Simulation summary

PET-OMat-S (machine-learned potential) gives MnPt3Ni4 (space group P4/mmm) (-0.5% biaxial strain in the (001) plane) (remark: not the ground state) a volume of 13 Å³ per atom. PBEsol predicts that alpha-Ti (space group P63/mmc) has a volume of 17 Å³ per atom. In the lab, it shows a volume of 17.66 Å³/atom (diffraction).